F3 La1 [Pm-3m, No. 221] by PBE → average volume per atom 25.7 A^3/atom [measured: F3 La1 (P-3c1): volume = 13.80 Å³/atom (diffraction)]